Computed values

Calculations on Nd7VO4Se8 (Pbam) with r2SCAN yield a volume of 23 Å³/atom. In experiments on Nd7VO4Se8 (Pbam), the volume is 22.28 Å³/atom (diffraction). With r2SCAN+rVV10, we obtain for the (110) surface of Tl3ScIn2Se6 (I4/mcm) (remark: may be polar) a surface energy of 0.6 J/m2. With r2SCAN, we obtain for BaNbO3 (P63/mmc) a volume of 14 Å³/atom. In the lab, BaNbO3 (Pm-3m) shows a volume of 13.18 Å³/atom (diffraction). Calculations on LiTiTa2N4 (P-3m1) with r2SCAN yield a formation energy of -1.4 eV/atom. With r2SCAN, we obtain for SrPr2Lu2O7 (P21) an electron mass in the lightest direction of 0.84 mₑ, an electron mass in the heaviest direction of 4.64 mₑ, an electrons' distance to the next band at their edge of 0.49 eV, an electrons' least distance to the next band, among the states near their edge of 0.04 eV, a distance from the electrons' edge to the other spin's of 0.00 eV and a hole mass in the lightest direction of 1.13 mₑ. With r2SCAN, we obtain for the (001) surface of SrRhAl4 (Cmcm) a work function of 3.7 eV. With HSE06+D3, we obtain for MoAs2S (P-1) a magnetic moment of 0.0 μB/atom. With r2SCAN+rVV10, we obtain for a neutral vacancy on the Te sublattice in Sr3Ge2Si2Te (I-42m) (Te-rich) a formation energy of 3.5 eV. Calculations on In3W4Se11 (P-3) with vdW-DF3-opt2 yield a formation energy of -0.5 eV/atom. With r2SCAN, we obtain for Hf4Ti3In2PbB6N2 (P3m1) a density of 9.65 g/cm³, an energy above competing phases of 49 meV/atom, a cohesive energy of 6.23 eV/atom and a states at Fermi level of 0.29 per eV per atom. Calculations on Ca2LaReO4(PO4)2 (I41/amd) with r2SCAN yield a density of 4.45 g/cm³, an energy above competing phases of 45 meV/atom and a cohesive energy of 5.96 eV/atom. Calculations on SrCaTiGeO6 (R3) with r2SCAN yield a calculated least direct gap of 3.43 eV and a calculated band gap with spin-orbit coupling of 3.42 eV. With rev-vdW-DF2, we obtain for ScSe3 (P21/m) a density of 5.05 g/cm³, an energy above competing phases of 112 meV/atom and a states at Fermi level of 0.48 per eV per atom. With r2SCAN, we obtain for Er3Co2Ge3 (Cmcm) a formation energy of -0.8 eV/atom. Calculations on Ge3MoTe3O2F16 (P1) with r2SCAN+rVV10 yield a bulk modulus of 25 GPa. With r2SCAN, we obtain for BaCu9Al4 (I4/mcm) a bulk modulus of 104 GPa. With PBEsol, we obtain for Re2BC (P-3m1) a shear modulus of 282 GPa and a Young's modulus of 688 GPa. Calculations on Sc2Zr2C3 (C2/m) with r2SCAN yield a shear modulus of 110 GPa and a Young's modulus of 264 GPa. Calculations on Hg3As2Se6 (I-43m) with r2SCAN+rVV10 yield a volume of 30 Å³/atom. Calculations on BaNb3O6 (R32) with r2SCAN yield a density of 5.67 g/cm³, an energy above competing phases of 22 meV/atom, a cohesive energy of 6.70 eV/atom and a states at Fermi level of 0.21 per eV per atom. With HSE06, we obtain for Ba3Nb2VO9 (P63mc) a calculated least direct gap of 1.39 eV and a calculated band gap with spin-orbit coupling of 1.23 eV. With r2SCAN, we obtain for Ni8Zn3Si13 (F-43m) a calculated band gap of 0.0 eV. Calculations on Ta2Co2GaSb (I-42d) with r2SCAN+rVV10 yield a shear modulus of 106 GPa and a Young's modulus of 268 GPa. With r2SCAN+rVV10, we obtain for a Zn3AsTe2(11-22) slab (P63mc) a surface energy of 0.3 J/m2. Calculations on MgRh3Be (Pm-3m) with r2SCAN+rVV10 yield a shear modulus of 71 GPa and a Young's modulus of 184 GPa. With PBEsol, we obtain for the (11-20) surface of LiCuAl (P3m1) a surface energy of 1.2 J/m2. With PBEsol, we obtain for Ni5Pt3 (P3m1) a largest atomic moment of 0.78 μB, a magnetisation of 0.50 T, a size of the spin polarisation at Fermi level of 70 % and a lead of parallel spins over the best other order of 5 meV per magnetic atom. With r2SCAN, we obtain for Ir4Si3Sb (P21/c) a volume of 15 Å³/atom. Calculations on a WNiB(112) slab (Pnma) (no spin) with r2SCAN yield a work function of 5.0 eV. Calculations on tetragonal TlInTe2 (I4/mcm) with r2SCAN yield a magnetic moment of 0.0 μB/atom. With RPA on RPBE's orbitals, for r2SCAN's lowest face, we obtain for L12 HfAl3 a surface energy by the RPA of 1.15 J/m². Calculations on ScCoSi (P4/nmm) with r2SCAN yield a formation energy of -0.7 eV/atom.